First-principles data

V6C3N (R3) was studied in MACE-MPA-0 (machine-learned potential), where its volume equals 10.1 Å³/atom.

Within DFT-PBEsol, SrN3F (#11) (remark: without LO-TO splitting) is found to have a highest zone-center phonon of 2170 cm-1.

In2Al2N3P (#8) (uniaxial [001] strain of +0.5%) was studied in r2SCAN+D3(BJ)-ATM, where its energy relative to the unstrained cell equals 0.200 meV/atom and its uniaxial stress, positive in tension equals 0.855 GPa.

Within DFT-PBEsol, CGe3 (#115) is found to have an elastic Debye temperature of 433.0 K.

SrHfP2O8 (#12) was studied in SOGGA, where its mean electronic relative permittivity equals 3.014 and its long-wavelength refractive index (mean over directions) equals 1.736.

Experimentally, GaSe (2H epsilon layered hexagonal, P-6m2) has a smallest direct gap of 2.02 eV (300 K, optical absorption). γ′-GaSe (R-3m) was studied in LC-ωPBE, where its computed smallest direct gap equals 6.136 eV.

Within DD-RSH-CAM, C2F6O3 (#2) (at a pressure of 4.5 GPa) is found to have a computed band gap of 12.58 eV.

Within SCAN, HfWRuC (#187) is found to have a formation energy of -0.30 eV/atom.

ZrTa2PdZn2 (I4mm) was studied in DFT-HSE06, where its density of states within about 0.4 eV of the Fermi level equals 0.642 states/eV per atom.

CdPtSn2O6 (#65) (uniaxial [001] strain of -0.75%) was studied in DFT-PBEsol (remark: without LO-TO splitting), where its highest zone-center phonon equals 705 cm-1.

CsTiO6Cl (P312) (+2.4% biaxial strain in the (0001) plane) was studied in r2SCAN+D3(BJ)-ATM, where its energy relative to the unstrained cell equals 13.31 meV/atom and its mean in-plane stress, positive in tension equals 5.632 GPa.

Within DFT-HSE06, InAl4P3As2 (R3m) is found to have a computed smallest direct gap of 2.626 eV.

Sn2PAs (R3m) was studied in DFT-PBEsol, where its hole mass (harmonic mean over directions) equals 0.379 m_e, its elastic constant C11 equals 70.95 GPa, its elastic constant C12 equals 20.02 GPa, its elastic constant C13 equals 4.75 GPa and its elastic constant C33 equals 17.14 GPa.

Within DFT-HSE06, CsYSe2 (#160) (keeping the CsScSe2 lattice) is found to have a computed smallest direct gap of 3.097 eV.

Within SevenNet-0 (machine-learned potential), Pb3Se4 (#55) is found to have a lowest optical phonon at the zone centre (negative if imaginary) of 19.36 cm⁻¹.

LiRh2Si (Fm-3m) was studied in DFT-HSE06, where its density of states within about 0.2 eV of the Fermi level equals 0.184 states/eV per atom and its mean Fermi velocity equals 11.58 10⁵ m/s.